When CBrN in Pmmn, No. 59 (at 8 GPa) is calculated with PET-OMat-S+D3(BJ) (machine-learned potential) (remark: without LO-TO splitting), the highest optical phonon frequency at Γ is 2241 cm-1. As measured, CBrN (Pmmn) at ambient pressure has a highest zone-centre phonon of 2190 cm⁻¹ (polycrystal, 78 K, Raman). We ran PET-OMat-S (machine-learned potential) on Au2In2CuSb in R3m and found that its V/N is 23.2 Å^3/atom.